Computed values

L12 PdFe3, neutral N(i) defect, 32-atom simulation cell by PBE => DOS within ~0.4 eV of EF 1.055 states/eV per atom, spin polarisation near the Fermi level -55.50 %, maximum spin magnetic moment on a single atom 2.708 Bohr magnetons
MoB2 [P63/mmc, no. 194] by r2SCAN+rVV10 => DOS within ~0.4 eV of EF 0.270 states/eV per atom
CuWTi [P3m1, no. 156], neutral Cu(W) defect, 27-atom simulation cell by PBE => DOS within ~0.4 eV of EF 1.116 states/eV per atom
MnCoSi [Pnma] by LDA => DOS within ~0.4 eV of EF 0.920 states/eV per atom, spin polarisation near the Fermi level -5.60 %, maximum spin magnetic moment on a single atom 2.410 Bohr magnetons [expt.: ordered moment 2.6 μB (TiNiSi type, for Mn)]
ε-ZrH2, neutral B(i) defect, 24-atom simulation cell by r2SCAN => DOS within ~0.4 eV of EF 0.260 states/eV per atom
AgPb4 [Ccce] by PBE => DOS within ~0.4 eV of EF 0.476 states/eV per atom
ordered Hf0.875Zr0.125N [P-6m2, no. 187] by RPBE => DOS within ~0.4 eV of EF 0.234 states/eV per atom
NbVN2 [P-6m2] by r2SCAN => DOS within ~0.4 eV of EF 0.184 states/eV per atom
ordered Si0.5Sn0.5 [P3m1, no. 156], Al(Si) defect (site 2 of 4), Al doping level: 25% by BLYP => DOS within ~0.4 eV of EF 0.245 states/eV per atom
InBP2 [R3m, no. 160], Si(P) defect (3-fold site), -1% biaxial strain in the (0001) plane (indexed on the ordered cell), 1 in 14 by PBE+D3 => DOS within ~0.4 eV of EF 0.122 states/eV per atom
Zn2SrSb2 [P-3m1, no. 164] by PBE (remark: doubtful) => DOS within ~0.4 eV of EF 0.052 states/eV per atom
1T-NiTe2 [P-3m1, no. 164], Pb(Ni) defect, substitution level 1/9 by PBEsol => DOS within ~0.4 eV of EF 0.576 states/eV per atom
NbSSe [P3m1, no. 156], In(Nb) defect (site 1 of 4), In doping level: 25% by LDA (remark: doubtful: the average over energy may be far from the value at the Fermi level itself, and can even change the other way) => DOS within ~0.4 eV of EF 0.663 states/eV per atom
Co3Mn3AsP2 [P-62m, no. 189] by PBE => DOS within ~0.4 eV of EF 0.607 states/eV per atom, spin polarisation near the Fermi level -32.77 %, maximum spin magnetic moment on a single atom 2.928 Bohr magnetons, MnCoP–MnCoAs mixing energy (P-62m endmembers as reference) 20.78 meV/atom
RuIr [P4/mmm] by PBEsol => DOS within ~0.4 eV of EF 0.906 states/eV per atom
WTaS2Se2 [P3m1, no. 156], neutral V(S) defect (next to 3 W), 24-atom simulation cell by LDA => DOS within ~0.4 eV of EF 0.412 states/eV per atom
InTlLi5 [R3m, no. 160], Cd(Tl) defect, substitution level 1/4 by PBE+D3(BJ) => DOS within ~0.4 eV of EF 0.331 states/eV per atom
Ti3NbSi4 [Pmmm, no. 47] by revPBE => DOS within ~0.4 eV of EF 0.621 states/eV per atom
Sn2Au3Ag3 [P-6m2, no. 187], Sb(Sn) defect (site 2 of 2), substitution level 1/6 by r2SCAN (remark: doubtful) => DOS within ~0.4 eV of EF 0.259 states/eV per atom
Mn2BaP2 [I4/mmm, no. 139] by revPBE => DOS within ~0.4 eV of EF 0.673 states/eV per atom, spin polarisation near the Fermi level -35.85 %, maximum spin magnetic moment on a single atom 1.515 Bohr magnetons [expt.: Mn2BaP2 (ThCr2Si2-type tetragonal, I4/mmm): ordered moment 4.2 μB (powder, for Mn, neutron diffraction)]
Ca3VCAs2 [P-6m2], neutral V vacancy, 28-atom cell by r2SCAN => DOS within ~0.4 eV of EF 0.514 states/eV per atom, spin polarisation near the Fermi level 17.85 %, total spin moment per cell 5.184 Bohr magnetons, maximum spin magnetic moment on a single atom 1.109 Bohr magnetons
NbSF2 [P4/mmm, no. 123], Ta(Nb) defect, Ta doping level: 25% by PBEsol => DOS within ~0.4 eV of EF 0.457 states/eV per atom
RhPt [P4/mmm] by r2SCAN => DOS within ~0.4 eV of EF 1.540 states/eV per atom, direction-averaged Drude plasma frequency 9.092 eV, ħω_p,ab 8.975 eV, Drude ħω_p (c-axis component) 9.320 eV, ρ0λ averaged over transport directions 3.360 10⁻¹⁶ Ω m², bulk resistivity × MFP, basal plane 3.427 10⁻¹⁶ Ω m²
rock-salt TiN [Fm-3m], Nb substituting for Ti, 12.5% Nb by WC => DOS within ~0.4 eV of EF 0.395 states/eV per atom
rock salt LaSe, neutral V(Se) defect, 32-atom simulation cell by rev-vdW-DF2 => DOS within ~0.4 eV of EF 0.537 states/eV per atom
Si7C [Amm2], Sb substituting for Si (site 5 of 5), 1 in 28 by GFN1-xTB (tight binding) => DOS within ~0.4 eV of EF 0.202 states/eV per atom
CuZrSiAs [P4/nmm, no. 129] by rSCAN => DOS within ~0.4 eV of EF 0.173 states/eV per atom
AlIn3AsSb3 [R3m, no. 160] by BLYP => DOS within ~0.4 eV of EF 0.502 states/eV per atom
Mo2WNbS8 [P3m1, no. 156], Bi(Mo) defect (site 2 of 2), substitution level 1/6 by PBE+D3(BJ) => DOS within ~0.4 eV of EF 0.277 states/eV per atom
Zr3Hf5C2N6 [Pm, no. 6] by r2SCAN => DOS within ~0.4 eV of EF 0.260 states/eV per atom, Hf4CN3–Zr4CN3 mixing energy (R-3m endmembers as reference) 4.270 meV/atom
In5Ta6 [P63/mmc, no. 194], Ag(In) defect (next to 9 Ta), substitution level 1/20 by PBE => DOS within ~0.4 eV of EF 0.552 states/eV per atom
Sn2Si3C2Ge3 [P1, no. 1], neutral V(C) defect (next to 1 Si), 30-atom simulation cell by PBE => DOS within ~0.4 eV of EF 0.202 states/eV per atom